At the PBE+U level, Co2Ba3Ge4O14 (No. 5) shows a lattice constant a of 15.16 Å, a lattice constant b of 8.387 Å, a lattice constant c of 5.331 Å and a β of the conventional cell of 92.20 °.
When Sr2InTaO6 (C2/m) is measured, the volume is 13.61 Å³/atom (diffraction). According to DFT-r2SCAN, Sr2InTaO6 (P4/mmm) has a volume of 13.8 Å³ per atom.
According to DFT-PBE, DyNi4Sn (P6/mmm) has a lattice constant a of 8.896 Å and a lattice constant c of 4.051 Å.
At the DFT-PBEsol level, Al2BiLaO6 (No. 225) (remark: doubtful) shows a hole mass (harmonic mean over directions) of 1.252 m_e.